{"compound": "NiH (0 0 1)", "space_group": "Fm-3m", "system": "film thickness 11.0 Å", "method": "GGA-PBE", "calculated band gap [eV]": 0.0}
{"compound": "GaMg2AgS4", "space_group": "Pmn2_1", "method": "HSE06@PBE", "calculated band gap [eV]": 3.4}
{"compound": "PtPdGeSi", "space_group": "Pmn2_1", "method": "GGA-PBE", "calculated band gap [eV]": 0.0}
{"compound": "zinc-blende ZnSe", "space_group": "F-43m", "system": "(110) surface, 10.0 Å film", "method": "GGA-PBEsol", "calculated band gap [eV]": 1.8, "expt.": "bulk ZnSe (zincblende, F-43m): band gap 2.7 eV (298 K)"}
{"compound": "Na4H3F", "space_group": "P4/mmm", "method": "HSE06@PBE", "calculated band gap [eV]": 5.0}
{"compound": "Mg2SSe", "space_group": "R-3m", "method": "HSE06@PBE", "calculated band gap [eV]": 2.9}
{"compound": "MoWS2Te2", "space_group": "Cm", "system": "sheet, 1L", "method": "PBE0@PBE", "calculated band gap [eV]": 2.3}
{"compound": "Pb2SSe (1 1 0)", "space_group": "P4mm", "system": "film thickness 12.3 Å", "method": "GGA-PBEsol", "calculated band gap [eV]": 1.0, "expt.": "bulk PbS0.5Se0.5 (alloy, Fm-3m): band gap 0.33 eV (300 K)"}
{"compound": "AuK3Ge4", "space_group": "Pmmn", "method": "HSE06@PBE", "calculated band gap [eV]": 1.1}
{"compound": "InAlNSb", "space_group": "R3m", "method": "PBE+D3(BJ)", "calculated band gap [eV]": 0.0}
{"compound": "CoIn2Na3O6", "space_group": "C2/m", "method": "r2SCAN meta-GGA", "calculated band gap [eV]": 2.1}
{"compound": "MoTeSe", "system": "sheet", "method": "HSE06 hybrid DFT", "calculated band gap [eV]": 0.0}
{"compound": "PdSr2O3 (0 0 1)", "space_group": "Immm", "system": "film thickness 12.7 Å", "method": "HSE06@PBE", "calculated band gap [eV]": 2.0}
{"compound": "graphite (C)", "space_group": "P6_3/mmc", "system": "sheet, number of layers: 2", "method": "r2SCAN meta-GGA", "calculated band gap [eV]": 0.0, "expt.": "C (P63/mmc): band gap 0.0 eV (film, 1 layer, electrical transport in field-effect transistors)"}
{"compound": "CdLiO2 (11-20)", "space_group": "R-3m", "system": "film thickness 9.6 Å", "method": "GGA-PBEsol", "calculated band gap [eV]": 0.0}
{"compound": "wurtzite BP (10-10)", "space_group": "P6_3mc", "system": "film thickness 16.5 Å", "method": "HSE06 hybrid DFT", "calculated band gap [eV]": 1.2, "expt.": "bulk BP (F-43m): band gap 2.0 eV (298 K)"}